Simulation summary

With an estimate of Ce³⁺'s light (PBEsol ΔSCF and a learned potential's force constants), we obtain for Ca2SiSe4 (Pnma) an estimated Ce³⁺ Stokes shift of 0.40 eV and an estimated spectral width of each of the two luminescence bands of trivalent cerium at 300 K of 245 meV.